Computed values

TaAlCa₂O₆ (#123), at the lattice parameters of Pb₂AlTaO₆; LDA (remark: without LO-TO splitting); highest optical phonon frequency at Γ 786 cm⁻¹
cinnabar (mercury sulfide); LDA; computed direct band gap 0.923 eV [experiment: band gap 2.0 eV (hexagonal, 300 K)]
InTlK₂O₂Se₂ (#25); PET-OMat-S (machine-learned potential); volume 27.7 A^3/atom
ZnPbNCl (#156); TASK; harmonic mean of the directional hole effective masses 1.414 m0
D03 SnNi₃; PBE; volume 13.1 A^3/atom [experiment: volume 13.37 Å³/atom (diffraction)]
ferroelectric cesium dihydrogen phosphate, -2.4% (001) biaxial strain; PET-OMat-S (machine-learned potential); strain energy E_s 3.470 meV atom⁻¹; mean in-plane stress (negative in compression) -1.571 GPa
InGaAl2Sb4 (P-4m2); PBE; wavenumber of the lowest-lying optical phonon at the Brillouin zone centre (negative if imaginary) 41.75 cm⁻¹
AlIn₂P₂As (#44), at the lattice parameters of In₂GaP₂As; PBEsol; mean nearest-neighbour (NN) spacing 2.439 angstrom; average distance from the Al site to its 4 nearest neighbors 2.415 angstrom
GeSnSTe (P4/mmm), at 2 GPa; r2SCAN; ΔV/V_0 -3.438 %
Ni3Ga (Pm-3m); PBEsol; mass per unit volume 9.276 g/cm3; mean nearest-neighbour (NN) spacing 2.496 angstrom; a-axis lattice constant 3.530 angstrom; average distance from the Ga site to its 12 nearest neighbors 2.496 angstrom [experiment: a = 3.576 Å]
MoWS₂Se₂ (#6); PBE+D3(BJ); a-axis lattice constant 5.576 angstrom; unit-cell edge length b 3.219 angstrom; lattice parameter c 6.455 angstrom; mass per unit volume 7.510 g/cm3; mean nearest-neighbour (NN) spacing 2.445 angstrom; angle between the a and c axes of the conventional cell 106.7 degrees
Sr3Ir2O7 (Ccce), +2% uniaxial strain along [100]; PBE; computed band gap 0.00 eV [experiment: unstrained Sr3Ir2O7 (Ruddlesden-Popper n=2, Ccce): band gap 0.1 eV (single crystal, 10 K, reflectance and ellipsometry)]
LiGe2N3 (Cmc21), on the lattice of LiSi2N3; PBEsol; effective mass of electrons 0.34 m0
MnPbO4 (Cmmm); HSE06; magnetic moment 0.50 μB per atom
AlCdZn (#99); revTPSS (remark: doubtful); Fermi velocity averaged over the Fermi surface 10.51 10⁵ m/s
Se (P3121), +3% biaxial strain in the (0001) plane; r2SCAN+D3(BJ); volume 27.9 A^3/atom [experiment: unstrained Se (P3121): volume 26.10 Å³/atom (diffraction)]
ZnCdSe₂ (#156); PBEsol; wavenumber of the lowest-lying optical phonon at the Brillouin zone centre (negative if imaginary) 29.78 cm⁻¹
lanthanum dititanate pyrochlore, [110] axis strained uniaxially by +1.5%; PET-OMAD-S (machine-learned potential); volume 12.9 A^3/atom [experiment: unstrained La2Ti2O7 (P21): volume 12.65 Å³/atom (diffraction)]
Ga₅InP₆ (#156); GFN1-xTB (tight binding); volume 22.9 A^3/atom
double perovskite BYNO; PBEsol (remark: doubtful); harmonic mean of the directional hole effective masses 1.407 m0
umangite (Cu₃Se₂), +0.75% (001) biaxial strain; PBEsol; a-axis lattice constant 6.282 angstrom; lattice parameter c 4.295 angstrom; mass per unit volume 6.830 g/cm3; mean nearest-neighbour (NN) spacing 2.420 angstrom; minimum first-shell coordination distance d_min of Se 2.397 angstrom; longest Se bond length in the first coordination shell 2.510 angstrom [experiment: unstrained Cu3Se2 (umangite, P-421m): density 6.604 g/cm³ (X-ray density); unstrained Cu3Se2 (umangite, tetragonal, P-421m): a = 6.402, c = 4.276 Å]
Ni₄PtCoFe₄ (#6), +1.5% (001) biaxial strain; PBEsol; DOS near E_F (about ±0.2 eV) 0.839 states/eV per atom; spin polarization near the Fermi level -57.68 %; highest spin moment of any atom 2.824 Bohr magnetons
PbMgGe₂N₄ (#8), P = 5 GPa; HSE06@PBE; computed direct band gap 2.395 eV
TaLaSr₂N₄ (#12); PBEsol (remark: doubtful: the gap is so narrow that the bands may be crossed or inverted); computed band gap 0.07 eV
MnCdS₂ (#164); PBEsol (remark: not the ground state); highest spin moment of any atom 4.138 Bohr magnetons
GeSi₃O₈ (#149), P312 atomic arrangement with 50% mixed pairs; PBEsol; mass per unit volume 2.415 g/cm3; mean nearest-neighbour (NN) spacing 1.626 angstrom; a-axis lattice constant 5.083 angstrom; lattice parameter c 17.51 angstrom
GaAl2InO6 (R3), +0.75% shear strain between [1-100] and [0001]; PBEsol (remark: doubtful); harmonic mean of the directional hole effective masses 1.829 m0
Fe4Co3Mn (P4/mmm); MACE-MPA-0 (machine-learned potential); C44 139.6 GPa
MoW₂Nb (#10), +2% (001) biaxial strain; r2SCAN; computed band gap 0.00 eV
RuBiO₃ (#161); PBEsol; DOS near E_F (about ±0.2 eV) 0.618 states/eV per atom
Al₂Ga₂N₃As (#8); PBEsol; computed band gap 0.00 eV
delafossite silver indium oxide; PBEsol; computed direct band gap 1.000 eV [experiment: smallest direct gap 3.0 eV (3-layer polytype, powder, diffuse reflectance)]